Simulation summary

Task: estimate the DFT (LDA) result for LaAlPAs (P4̄m2).
Answer: density of electronic states g(E) within roughly 0.2 eV on either side of the Fermi level 0.107 states/eV per atom

Q: What does DFT-PBEsol give for ScBS₃ (C2/m) (remark: doubtful)?
A: The static k value is 16.

Q: What does DFT (LDA) give for ZrNiSb (P6₃mc)?
A: The density of electronic states g(E) within roughly 0.2 eV on either side of the Fermi level is 0.483 states/eV per atom.

Task: estimate the mBEEF result for YLuSi₂O₇ (C2).
Answer: alloy formation enthalpy from the C2/m parent compounds Y₂Si₂O₇ and Lu₂Si₂O₇ -0.577 meV/atom

Q: What does DFT (r2SCAN) give for Cu₃O (P3̄1m)?
A: The cell volume per atom is 11 Å³ per atom.

Task: estimate the rev-vdW-DF2 result for CaAs₂S₄ (R3̄m) (remark: doubtful).
Answer: orientationally averaged effective hole mass (harmonic average) 2.999 mₑ

Q: What does GFN1-xTB (tight binding) give for 4H hexagonal Ag (uniaxial [112̄0] strain of +2.4%) (remark: without LO-TO splitting)?
A: The highest phonon wavenumber at q = 0 (without LO–TO splitting) is 166 1/cm.

Task: estimate the r2SCAN+rVV10 result for FeRhCoSi (F4̄3m) (uniaxial [001] strain of -1%).
Answer: density of electronic states g(E) within roughly 0.2 eV on either side of the Fermi level 0.637 states/eV per atom, mean carrier speed at the Fermi energy 3.623 10⁵ m/s, spin polarisation near the Fermi level -51.58 %, largest local magnetic moment (spin contribution) 3.251 Bohr magnetons, strain energy 0.468 meV/atom and tension-positive uniaxial stress -1.402 GPa

Q: What does SevenNet-0 (machine-learned potential) give for SrCO₃ (R3m)?
A: The elastic modulus C44 is 19.54 GPa, the ν_H is 0.263, the polycrystalline longitudinal sound velocity is 4.824 km/s, the S-wave velocity of the polycrystalline material is 2.736 km/s and the Debye temperature from elastic wave velocities is 380.9 K.
Experiment gives SrCO3 (Pnma) a longitudinal speed of sound of 5.3 km/s (isotropic average from Brillouin elastic constants) and a transverse speed of sound of 2.8 km/s (isotropic average from Brillouin elastic constants).

Q: What does MACE-MPA-0+D3(BJ) (machine-learned potential) give for Sb₂S₂Se (R3m)?
A: The cell volume per atom is 24 Å³ per atom.

Task: estimate the DFT-PBEsol result for ScMnRh2 (P4/mmm).
Answer: density of electronic states g(E) within roughly 0.4 eV on either side of the Fermi level 0.504 states/eV per atom, spin polarisation near the Fermi level 45.65 % and largest local magnetic moment (spin contribution) 3.662 Bohr magnetons

Task: estimate the DFT-PBEsol result for Sc₂Se₃ (R3̄) (remark: doubtful).
Answer: average ε_∞ 10.34, directionally averaged lattice thermal conductivity κ_L at 300 K 3.803 W m-1 K-1, basal-plane (⊥ c) lattice thermal conductivity at T = 300 K 4.120 W m-1 K-1, κ_ph ∥ c at 300 K 3.169 W m-1 K-1, mean κ_lat of the monoisotopic crystal at T = 300 K 3.849 W m-1 K-1 and orientationally averaged refractive index in the long-wavelength limit 3.215

Q: What does r2SCAN+D3(BJ) give for BaZnOTe (P6₃mc) (remark: without LO-TO splitting)?
A: The highest phonon wavenumber at q = 0 (without LO–TO splitting) is 578 1/cm.

Task: estimate the optB88-vdW result for Pt₅Sn (C2/m).
Answer: density of electronic states g(E) within roughly 0.4 eV on either side of the Fermi level 0.796 states/eV per atom

Task: estimate the hybrid DFT (HSE06) result for CdPbBr6 (R-3).
Answer: elastic modulus C13 14.66 GPa, elastic modulus C33 40.66 GPa, elastic modulus C44 11.80 GPa, ν_H 0.274, polycrystalline longitudinal sound velocity 2.393 km/s and S-wave velocity of the polycrystalline material 1.335 km/s

Task: estimate the r2SCAN-L result for WNi₂Ag (P4/mmm).
Answer: density of electronic states g(E) within roughly 0.2 eV on either side of the Fermi level 0.582 states/eV per atom and mean carrier speed at the Fermi energy 4.331 10⁵ m/s

Task: estimate the DFT (r2SCAN) result for SnHf2SiO8 (Cmmm).
Answer: orientationally averaged effective hole mass (harmonic average) 1.908 mₑ

Task: estimate the r2SCAN+D3(BJ) result for Zr₆AlN (R3̄).
Answer: cell volume per atom 20 Å³ per atom

Task: estimate the HSE06+D3(BJ) result for ordered HfTe₀.₇₅Se₀.₂₅ (I4mm) (remark: doubtful: it relaxed to a cell whose proportions differ from the given one's by over 8%).
Answer: calculated bandgap 0.0 eV

Q: What does DFT-PBEsol give for NbAl (P4/nmm)?
A: The product of resistivity and electron mean free path in the ab plane is 8.729 10⁻¹⁶ Ω m² and the (ρλ)_c is 13.46 10⁻¹⁶ Ω m².

Task: estimate the hybrid DFT (HSE06) result for LaFeGa₅ (P4/mmm) (remark: not the ground state; doubtful).
Answer: elastic modulus C33 158.0 GPa, elastic modulus C44 58.50 GPa, ν_H 0.230, polycrystalline longitudinal sound velocity 4.848 km/s, S-wave velocity of the polycrystalline material 2.871 km/s and Debye temperature from elastic wave velocities 357.7 K

Task: estimate the HSE06+BSE result for Ca2SrZr2O7 (I4/mmm).
Answer: binding energy E_b of the lowest-energy direct exciton 0.457 eV and 589 nm refractive index with excitonic contributions included 2.037

Task: estimate the DFT-PBEsol result for antifluorite Mg₂Si (remark: doubtful: the gap is so narrow that the bands may be crossed or inverted).
Answer: calculated bandgap 0.1 eV
In the lab, it shows a band gap of 0.77 eV (extrapolated to 0 K).

Task: estimate the LDA (VWN) result for TiCuB (Cmcm).
Answer: density of electronic states g(E) within roughly 0.2 eV on either side of the Fermi level 0.359 states/eV per atom